With hybrid DFT (HSE06), we obtain for a neutral vacancy on the mercury sublattice (site 4 of 4) in Hg7ZnTe8 (space group Amm2) (32-site supercell) a calculated largest Eg near the Fermi energy of 0.383 eV and a calculated E_gap (HOMO-LUMO) of 0.000 eV. Calculations on magnesium orthogermanate (space group Fddd) with DFT (PBEsol) yield a calculated largest Eg near the Fermi energy of 3.103 eV and a calculated E_gap (HOMO-LUMO) of 3.103 eV. Measurements on Mg2GeO4 (spinel, Fd-3m) find an optical gap of 5.1 eV (film, spectroscopic ellipsometry). With hybrid DFT (HSE06), we obtain for lutetium disilicate (space group C2/m) a calculated largest Eg near the Fermi energy of 6.536 eV and a calculated E_gap (HOMO-LUMO) of 6.536 eV. As measured, Lu2Si2O7 (C2/m) has an optical gap of 7.15 eV (10 K, exciton peak in synchrotron VUV luminescence excitation). Calculations on silicon(IV) oxide (space group P1) with evGW0@r2SCAN yield a calculated largest Eg near the Fermi energy of 9.507 eV and a calculated E_gap (HOMO-LUMO) of 9.507 eV. As measured, SiO2 (phase not stated) has a band gap of 9.0 eV (300 K). Calculations on Fe substituting for Zr in reidite (ZrSiO4) (space group I41/a) (1 in 8) with hybrid DFT (HSE06) yield a calculated largest Eg near the Fermi energy of 2.909 eV, a calculated E_gap (HOMO-LUMO) of 0.000 eV, a total magnetic moment per cell of 5.996 μB and a maximum local spin moment of 4.256 μB. Measurements on undoped ZrSiO4 (amorphous) find a band gap of 6.0 eV. With hybrid DFT (HSE06), we obtain for neutral interstitial fluorine in Hf2ZrGeO8 (space group I-42m) (24-site supercell) a calculated largest Eg near the Fermi energy of 4.847 eV, a calculated E_gap (HOMO-LUMO) of 0.322 eV, a total magnetic moment per cell of 0.998 μB and a maximum local spin moment of 0.254 μB. Calculations on a neutral vacancy on the potassium sublattice (site 2 of 2) in K3InCl6 (space group R-3) (30-site supercell) with DD-RSH-CAM yield a calculated largest Eg near the Fermi energy of 5.783 eV, a calculated E_gap (HOMO-LUMO) of 1.076 eV, a total magnetic moment per cell of 1 μB and a maximum local spin moment of 0.290 μB. With SCAN, we obtain for RbHgSbSe3 (space group P2_1/c) a calculated largest Eg near the Fermi energy of 1.236 eV and a calculated E_gap (HOMO-LUMO) of 1.236 eV. In the lab, RbHgSbSe3 (P21/c) shows a band gap of 1.7 eV (powder, diffuse reflectance).